Simulation summary

orthorhombic tantalum pentoxide [Cmmm]
functional: DFT-LDA
hole mass (harmonic mean over directions): 2.086 m_e

Hf3ZrO8 [Amm2]
functional: GGA-PBE
volume: 11.4 Å³/atom

tetragonal MoWO6 [I4/mmm]
functional: GGA-PBEsol
lattice constant a: 5.369 Å
lattice constant c: 15.22 Å
density: 5.689 g/cm³
mean distance to the nearest neighbour: 1.876 Å
shortest distance from W to its first shell of neighbours: 1.856 Å
longest distance from W to its first shell of neighbours: 1.924 Å

moissanite-6H (silicon carbide), +2.4% isotropic strain within the (11-20) plane
functional: PET-OMat-S (machine-learned potential)
volume: 10.9 Å³/atom
experiment: unstrained SiC (6-layer polytype, P63mc): volume = 10.36 Å³/atom (diffraction)

CoPtCu [I4mm], on the lattice of CoNiCu
functional: GGA-PBE
magnetic moment: 0.60 μB/atom

orthorhombic ZnMnW [Ama2]
functional: PET-OMat-S (machine-learned potential)
lowest optical phonon at the zone centre (negative if imaginary): 56.19 cm⁻¹

romarchite (tin monoxide), -2.25% isotropic strain within the (001) plane
functional: LDA (VWN)
density of states within about 0.2 eV of the Fermi level: 0.059 states/eV per atom

tetragonal Ti2CaBaO6 [P4/mmm]
functional: vdW-DF-cx
remark: doubtful: it includes the strain energy of another functional's geometry
formation energy: -3.43 eV/atom